Calculated properties

According to PET-OMat-S (machine-learned potential), TiTe [I41md] has a mean atomic volume of 21.4 Å3/atom. When TiTe (P63/mmc) is measured, the volume is 20.34 Å³/atom (diffraction).